formula  space group  functional  remark  calculated band gap [eV]  experimental value
Fe1 I3 O9  P63  GGA-PBEsol  not the ground state  0.68  optical gap = 2.1 eV (taken as an indirect gap, at an unstated temperature, by optical absorption)